First-principles data

1. half-Heusler ScAuSn (space group F-43m): r²SCAN (remark: without LO-TO splitting) highest Γ-point phonon frequency 207 cm-1
2. ScInGa₂O₆ (space group #164), -3% biaxial strain in the (10-10) plane, other dimensions held: GGA-PBEsol (remark: without LO-TO splitting) highest Γ-point phonon frequency 737 cm-1
3. Ge2PBr, sheet, -1% biaxial strain in its plane: LDA (remark: without LO-TO splitting) highest Γ-point phonon frequency 379 cm-1
4. MgTe (space group #216): r²SCAN+D3(BJ) (remark: without LO-TO splitting) highest Γ-point phonon frequency 245 cm-1 [expt.: MgTe (phase not stated): zone-centre TO phonon 235 cm⁻¹ (300 K, Raman spectroscopy)]
5. double perovskite Ba₂CaTeO₆, at 12 GPa: GGA-PBEsol (remark: without LO-TO splitting) highest Γ-point phonon frequency 812 cm-1 [expt.: Ba2CaTeO6 (Fm-3m) at ambient pressure: highest zone-centre phonon 748 cm⁻¹ (powder, Raman)]
6. Si₅C₃ (space group #215), +3% biaxial strain in the (001) plane: PET-OMat-S (machine-learned potential) (remark: without LO-TO splitting) highest Γ-point phonon frequency 658 cm-1
7. MgCdZnSe₃ (space group #156): PET-OMAD-S+D3(BJ) (machine-learned potential) (remark: without LO-TO splitting) highest Γ-point phonon frequency 331 cm-1
8. K3NaLi4S4 (space group P-43m): PET-OMAD-S+D3(BJ) (machine-learned potential) (remark: without LO-TO splitting) highest Γ-point phonon frequency 312 cm-1
9. RbBr (space group #221), +2% biaxial strain in the (001) plane: PBEsol+D3(BJ) (remark: without LO-TO splitting) highest Γ-point phonon frequency 84 cm-1 [expt.: RbBr (Fm-3m): highest zone-centre phonon 88 cm⁻¹ (film, far-infrared transmission)]
10. Pb₂AlNbO₆ (space group #123): MACE-MPA-0 (machine-learned potential) (remark: without LO-TO splitting) highest Γ-point phonon frequency 655 cm-1
11. cubic VC, at 10 GPa: GFN1-xTB (tight binding) (remark: without LO-TO splitting) highest Γ-point phonon frequency 473 cm-1
12. BaCaHf2O6 (space group P4/mmm): MACE-MPA-0+D3(BJ) (machine-learned potential) (remark: without LO-TO splitting) highest Γ-point phonon frequency 811 cm-1
13. WS₂, two-dimensional crystal, +3% biaxial strain in its plane: revPBE (remark: without LO-TO splitting) highest Γ-point phonon frequency 405 cm-1
14. LiC6 (space group P6/mmm), +1.5% biaxial strain in the (0001) plane: GFN1-xTB (tight binding) (remark: without LO-TO splitting) highest Γ-point phonon frequency 1290 cm-1 [expt.: unstrained LiC6 (P6/mmm): highest zone-centre phonon 1595 cm⁻¹ (Raman)]
15. LuAl₃O₆ (space group #146): MACE-MPA-0 (machine-learned potential) (remark: without LO-TO splitting) highest Γ-point phonon frequency 713 cm-1
16. GeSi₃ (space group #5), -1.5% biaxial strain in the (001) plane: Tersoff (force field) (remark: without LO-TO splitting) highest Γ-point phonon frequency 580 cm-1 [expt.: Si0.75Ge0.25 (diamond-type random alloy, Fd-3m): highest zone-centre phonon 502 cm⁻¹ (film, 300 K, Raman scattering)]
17. C (space group #227): PET-OMat-S+D3(BJ) (machine-learned potential) (remark: without LO-TO splitting) highest Γ-point phonon frequency 1260 cm-1 [expt.: highest zone-centre phonon 1332 cm⁻¹ (diamond, single crystal, T2g, Raman)]
18. Ge11Si (space group Cm): GGA-PBE (remark: without LO-TO splitting) highest Γ-point phonon frequency 364 cm-1
19. AuAg₂In (space group #156): GGA-PBE (remark: without LO-TO splitting) highest Γ-point phonon frequency 151 cm-1
20. CdCl₂ (space group #166), +4.5% shear strain between [0001] and [1-100]: MACE-MPA-0+D3(BJ) (machine-learned potential) (remark: without LO-TO splitting) highest Γ-point phonon frequency 230 cm-1
21. PdMg₂ (space group #225): PET-MAD-S 1.6 (machine-learned potential) (remark: without LO-TO splitting) highest Γ-point phonon frequency 254 cm-1
22. GaN (space group #194): LDA (remark: without LO-TO splitting) highest Γ-point phonon frequency 617 cm-1 [expt.: GaN (F-43m): highest zone-centre phonon 552 cm⁻¹]
23. Zn₂SeTe (space group #160): MACE-MPA-0 (machine-learned potential) (remark: without LO-TO splitting) highest Γ-point phonon frequency 192 cm-1
24. ZnScAlO₄ (space group #74): MACE-MPA-0+D3(BJ) (machine-learned potential) (remark: without LO-TO splitting) highest Γ-point phonon frequency 671 cm-1
25. ZrSiC₂ (space group #156): r²SCAN (remark: without LO-TO splitting) highest Γ-point phonon frequency 840 cm-1
26. AlIn₃As₄ (space group #215): r²SCAN (remark: without LO-TO splitting) highest Γ-point phonon frequency 328 cm-1
27. Fe₂PtCo (space group #47): EAM (force field) (remark: without LO-TO splitting) highest Γ-point phonon frequency 281 cm-1
28. AlBNP (space group P-6m2): r²SCAN+D3(BJ) (remark: without LO-TO splitting) highest Γ-point phonon frequency 1036 cm-1
29. FeCoNi (space group I4mm): SevenNet-l3i5 (machine-learned potential) (remark: without LO-TO splitting) highest Γ-point phonon frequency 289 cm-1
30. zincblende SiGe (space group #216): optB88-vdW (remark: without LO-TO splitting) highest Γ-point phonon frequency 396 cm-1 [expt.: Si0.5Ge0.5 (diamond-type random alloy, Fd-3m): highest zone-centre phonon 490 cm⁻¹ (film, 300 K, Raman scattering)]
31. B3NPAs (space group Cm): GFN1-xTB (tight binding) (remark: without LO-TO splitting) highest Γ-point phonon frequency 919 cm-1
32. CuSnO₂, two-dimensional crystal, +2.4% biaxial strain in its plane: PET-OMAD-S (machine-learned potential) (remark: without LO-TO splitting) highest Γ-point phonon frequency 491 cm-1